| formula | space group | case | theory | remark | result | observed |
|---|---|---|---|---|---|---|
| B2 PdAl | Pm-3m | +0.5% biaxial strain in the (110) plane | GGA-PBEsol | - | lowest optical phonon at the zone centre (negative if imaginary) 230.4 cm⁻¹ | - |
| ZrTiSi$_{2}$ | Pmn2$_{1}$, no. 31 | under uniaxial strain of +3% in the [100] direction, other dimensions fixed | PET-OMat-S (machine-learned potential) | - | energy relative to the unstrained cell 10.05 meV/atom; uniaxial stress, positive in tension 6.618 GPa | - |
| In3GaO6 | R3 | - | GGA-PBEsol | - | volume 11.9 Å³ per atom | - |
| Pb$_{2}$SeTe | R$\bar{3}$m, no. 166 | - | HSE06@PBE | - | calculated band gap 0.77 eV | PbSe0.5Te0.5 (alloy, Fm-3m): band gap = 0.3 eV (300 K, optical gap) |
| FePb$_{2}$TaO$_{6}$ | Pmna, no. 53 | - | PBEsol+U | not the ground state | largest spin moment on one atom 4.342 μB | FePb2TaO6 (alloy, R3m): ordered moment = 3.08 μB (for Fe, 10 K, neutron powder diffraction) |
| VNb$_{2}$TaC$_{4}$ | R3m, no. 160 | +0.5% uniaxial strain parallel to [0001] | GGA-PBE | - | mean transverse strain -0.128 % | - |
| Si$_{7}$C$_{3}$Ge$_{4}$ | Imm2, no. 44 | 2.5 GPa | GFN1-xTB (tight binding) | - | density of states within about 0.4 eV of the Fermi level 0.069 states/eV per atom | - |
| cubic perovskite PbTiO$_{3}$ | - | - | PET-MAD-S 1.6 (machine-learned potential) | - | shear modulus (Hill average) 96.42 GPa; Young's modulus (Hill average) 244.6 GPa; elastic constant C11 294.0 GPa; elastic constant C12 117.0 GPa; elastic constant C44 102.1 GPa; Poisson's ratio (Hill average) 0.268 | C11 = 234 GPa (cubic paraelectric, 783 K), C44 = 62 GPa (cubic paraelectric, 783 K); PbTiO3 (P4mm): Young's modulus = 81 GPa (298 K); PbTiO3 (phase not stated): Poisson's ratio = 0.2 (approximate, ceramic with PbTiO3 main phase) |
| Ti$_{3}$SiO$_{8}$ | C2/m, no. 12 | (001)-plane biaxial strain: +2%, cell clamped out of plane | GGA-PBEsol | - | calculated smallest direct gap 1.364 eV | - |
| NbW$_{2}$IrO$_{8}$ | Cmmm, no. 65 | - | PET-OMAD-S (machine-learned potential) | - | lowest optical phonon at the zone centre (negative if imaginary) -64.06 cm⁻¹ | - |
| LiBiO$_{3}$ | R3c, no. 161 | - | LDA | - | lowest optical phonon at the zone centre (negative if imaginary) 148.0 cm⁻¹ | - |
| Ti3Ir3GeSi2 | P-6 | +2% biaxial strain in the (0001) plane | GGA-PBE | - | density of states within about 0.2 eV of the Fermi level 0.869 states/eV per atom | - |
| SrCaRu$_{2}$O$_{6}$ | P4/mmm, no. 123 | - | GGA-PBEsol | - | elastic constant C33 312.4 GPa; elastic constant C44 54.75 GPa; Poisson's ratio (Hill average) 0.329; longitudinal speed of sound in a polycrystal 6.867 km/s; transverse speed of sound in a polycrystal 3.464 km/s; elastic Debye temperature 508.5 K | - |
| InGaAlP$_{3}$ | P3m1, no. 156 | - | LAK | doubtful | mean electron mass 0.23 electron masses | - |
| HfSnSe$_{4}$ | P$\bar{3}$m1, no. 164 | 3 GPa | LAK | - | calculated smallest direct gap 1.448 eV | - |
| W$_{2}$Mo$_{2}$S$_{3}$Se$_{5}$ | Cm, no. 8 | - | r²SCAN+D3(BJ) | - | shortest distance from S to its first shell of neighbours 2.402 Å; longest distance from S to its first shell of neighbours 2.424 Å | - |